At the DFT (r2SCAN) level, Al3Pd2Y in P6/mmm, #191 shows a resistivity at 300 K of 14.6 μΩ cm. According to hybrid DFT (HSE06), Fe5Zr in F-43m, #216 (at a pressure of 5 GPa) has a volume of 13.6 Å³/atom. According to PET-OMat-S (machine-learned potential), Sr2BN2I in R-3m has a volume of 23.9 Å³/atom. In the lab, Sr2BN2I (P21/m) shows a volume of 23.97 Å³/atom (diffraction). At the rSCAN level, rutile-type iridium oxide shows a volume of 10.7 Å³/atom. As measured, it has a volume of 10.68 Å³/atom (diffraction). At the mBEEF level, Cd3HgSe4 in Pm-3m shows a density of states within about 0.4 eV of the Fermi level of 0.183 states/eV per atom. According to PET-OMat-S+D3(BJ) (machine-learned potential), ClGaSe in P2_1/m, #11 has a lowest optical phonon at the zone centre (negative if imaginary) of 58.56 cm⁻¹. At the DFT (PBEsol) level, ordered Sc0.6Al0.4N in R-3m, #166 (under biaxial strain of +3% in the (0001) plane, other dimensions fixed) shows a lowest optical phonon at the zone centre (negative if imaginary) of 109.5 cm⁻¹. At the DFT (PBEsol) level, Al2CuPdTi2 in C2/m, #12 shows a formation energy of -0.47 eV/atom. At the SG4 level, Cd4HgSe6Zn in Cm, #8 (remark: doubtful: it includes the strain energy of another functional's geometry) shows a formation energy of -0.47 eV/atom. According to DFT (r2SCAN), InIrLiNb in F-43m, #216 has a hole mass (harmonic mean over directions) of 0.275 m_e. At the HLE16 level, BaO3Sr2 in P-3m1, #164 (remark: doubtful) shows a hole mass (harmonic mean over directions) of 1.528 m_e. According to DFT (r2SCAN), TaMo2WN2 in P4mm has a lattice constant a of 3.060 Å, a lattice constant c of 7.773 Å, a density of 13.34 g/cm³, a mean distance to the nearest neighbour of 2.163 Å and a mean distance from W to its 5 nearest neighbours of 2.196 Å. At the hybrid DFT (HSE06) level, Al2AuPt3Y2 in P3m1, #156 shows a calculated band gap of 0.00 eV. At the DFT (PBEsol) level, GePdV in P-62m, #189 (remark: not the ground state) shows a calculated band gap of 0.00 eV. At the rVV10 level, BrC2NO in P-1, #2 shows a calculated smallest direct gap of 2.599 eV. At the DFT (LDA) level, Sr6N2BiSb in Fm-3m shows a bulk modulus of 54 GPa. According to LDA (VWN), Cd3Se2Te in C2, #5 has a calculated band gap of 0.00 eV. According to DFT (LDA), BaCdSe2 in P63/mmc has an electron effective mass of 0.13 m_e. According to DFT (PBEsol), C3MoSiTi in P3m1, #156 has a lowest optical phonon at the zone centre (negative if imaginary) of 66.05 cm⁻¹. According to DFT (r2SCAN), ordered Zn0.5Cd0.5N6 in P1, #1 has a longest distance from Zn to its first shell of neighbours of 2.012 Å. According to hybrid DFT (HSE06), Al2Lu6O in Fm-3m, #225 has a volume of 22.7 Å³/atom. At the DFT (PBEsol) level, AlIn2S2Se2 in C2/m, #12 shows a volume of 21.5 Å³/atom. According to DFT (LDA), GeP2 in Pa-3 (at 16 GPa) (remark: without LO-TO splitting) has a highest zone-center phonon of 523 cm-1. At the AM05 level, FeNiPt2 in P4/mmm, #123 shows a magnetic moment of 1.19 μB/atom. According to hybrid DFT (HSE06), Cu3Mo in Fm-3m, #225 has a formation energy of 0.48 eV/atom. According to DFT (PBEsol), Ga6ScZr2 in P6/mmm, #191 has a formation energy of -0.56 eV/atom. At the DFT (PBEsol) level, C2Hf3In2Zr in P3m1, #156 shows a calculated band gap of 0.00 eV. According to r2SCAN+D3(BJ), zirconium disulfide in P6_3mc, #186 (uniaxially strained by +1% along [11-20]) has a volume of 23.1 Å³/atom. At the PET-OMat-S (machine-learned potential) level, AlIn2N2P in P3m1, #156 (remark: without LO-TO splitting) shows a highest zone-center phonon of 706 cm-1. At the hybrid DFT (HSE06) level, PdY3Zn2 in P-3m1, #164 shows a density of states within about 0.2 eV of the Fermi level of 0.466 states/eV per atom, a shear modulus (Hill average) of 34.20 GPa, a Young's modulus (Hill average) of 88.29 GPa, an elastic constant C11 of 118.9 GPa, an elastic constant C12 of 50.95 GPa and an elastic constant C13 of 43.15 GPa. At the DFT (LDA) level, C in Fd-3m shows a volume of 5.5 Å³/atom. Experimentally, it has a volume of 5.67 Å³/atom (303 K, diffraction). At the hybrid DFT (HSE06) level, Cu2S3SeSnZn in P1, #1 shows a calculated band gap of 1.20 eV.